DFT results

formula  space group  case  theory  remark  result  experiment
Al2BiLaO6  No. 155  -4.5% (0001) biaxial strain  CHGNet 0.3.0+D3(BJ) (machine-learned potential)  -  strain energy 46.53 meV per atom; mean biaxial stress (tension positive) -17.62 GPa  -
MoN  No. 194  +1% (0001) biaxial strain  rSCAN  -  theoretical VBM–CBM gap 0.0 eV  unstrained MoN (P63mc): band gap 0 eV (a metal, no gap)
LiNbO3-type MgSiO3  -  -  rigid-ion Morse (force field)  -  single-crystal elastic constant C44 77.34 GPa; Poisson's ratio from the Hill-averaged bulk and shear moduli 0.305; polycrystalline P-wave velocity 9.423 km/s; shear sound speed (polycrystalline) 4.991 km/s; Debye temperature (elastic) 801.5 K  MgSiO3 (Pnma): transverse speed of sound 6.56 km/s (isotropic average of Brillouin elastic constants); MgSiO3 (orthorhombic): Poisson's ratio 0.216 (single crystal, 298 K, Hill average from single-crystal elastic constants, Brillouin scattering); MgSiO3 (perovskite, Pnma): longitudinal speed of sound 10.88 km/s (298 K); MgSiO3 (phase not stated): Debye temperature 710 K
MoWS3Se  No. 156  +1% (0001) biaxial strain  PBE0@PBE  -  theoretical smallest valence-to-conduction band gap at the same k-point 2.542 eV  -
TaTi  No. 65  -  LDA  -  atomic volume 17 Å³ per atom  -
SnAs2Se4  No. 119  -  TPSS  doubtful  mean density of states in a window of roughly ±0.2 eV centred on EF 0.264 states/eV per atom  -
InAl2As3  P3m1  -2% biaxial strain in the (0001) plane  MACE-MPA-0 (machine-learned potential)  -  atomic volume 25 Å³ per atom  -
FeMnSr2O6  No. 123  -  LDA  -  net spin moment 0.6 μB per atom  -
TaSeTe  No. 156  -  PBE+D3(BJ)  -  atomic volume 23 Å³ per atom  -
Zn6S5Te  No. 156  -  PBE  -  theoretical VBM–CBM gap 0.2 eV  -
Mo3WS5Se3  No. 6  -  PBE0@PBE  -  theoretical smallest valence-to-conduction band gap at the same k-point 2.329 eV  -
ordered Ga1.5In0.5O3  No. 146  -  SevenNet-l3i5 (machine-learned potential)  -  atomic volume 11 Å³ per atom  -
tetragonal TiPbO3  No. 99  +4.5% strain applied along the [110] axis  PBEsol  doubtful  lowest Γ-point phonon frequency excluding acoustic modes (imaginary reported as negative) -56.10 cm⁻¹  -
PtZrTiS6  -  sheet, +3% biaxial strain in its plane  r²SCAN  -  theoretical smallest valence-to-conduction band gap at the same k-point 1.569 eV  -
Zn4AgNi3  No. 65  -  WC  -  mean density of states in a window of roughly ±0.2 eV centred on EF 0.384 states/eV per atom  -
Al2InSc2N5  No. 15  -  PBEsol  doubtful  hole eff. mass (directional harmonic avg.) 0.526 mₑ  -
vacancy-ordered double perovskite SnCs2Cl6  -  -  r²SCAN  -  lattice parameter a 10.48 Å; crystal density 3.446 g cm⁻³; mean nearest-neighbor separation 2.733 Å; minimum distance from Cs to its nearest neighbors 3.709 Å; longest Cs–X distance (X = first-shell neighbor) 3.709 Å  a = 10.381 Å (cubic)
NiTiSi2  No. 123  +0.75% (110) biaxial strain  PBEsol  -  lattice strain perpendicular to the (110) planes -0.544 %  -
Sb2STe2  No. 160  -  r2SCAN+rVV10  -  bulk modulus K 36 GPa  -
ScGa2BP4  Pm  -  RPBE  -  theoretical VBM–CBM gap 0.8 eV  -
W3TaS8  No. 25  -2% (010) biaxial strain  r²SCAN  -  mean density of states in a window of roughly ±0.4 eV centred on EF 0.247 states/eV per atom  -
SnTiPb2O6  No. 123  -  PBE  doubtful: it includes the strain energy of another functional's geometry  heat of formation -1.8 eV atom⁻¹  -
NiFe2B3  No. 63  -4.5% (001) biaxial strain  PBE  -  lattice parameter a 2.737 Å; b lattice parameter 6.981 Å; cell length c 9.539 Å; crystal density 7.392 g cm⁻³; mean nearest-neighbor separation 1.932 Å; minimum distance from B to its nearest neighbors 1.830 Å  -
ordered InAs0.5Sb0.5  No. 156  -  PBE+D4  -  lowest Γ-point phonon frequency excluding acoustic modes (imaginary reported as negative) 29.50 cm⁻¹  -